Experiment gives unstrained AuAl2 (Fm-3m) a volume of 18.00 Å³/atom (diffraction). When purple plague (AuAl₂) (ε_biax = +1% in the (001) plane) is calculated with r2SCAN, the volume is 18.2 Å3/atom.